Simulation summary

DFT-PBEsol predicts that CoMnP in Pnma has an average volume per atom of 10.8 Å³ per atom. Experiment gives it a volume of 11.63 Å³/atom (diffraction).

PET-OMat-S (machine-learned potential) gives hcp Co in P63/mmc (+2.4% biaxial strain in the (0001) plane) an energy difference ΔE with respect to the unstrained lattice of 13.57 meV atom⁻¹ and an average of the two in-plane principal stresses (tension taken as positive) of 8.056 GPa.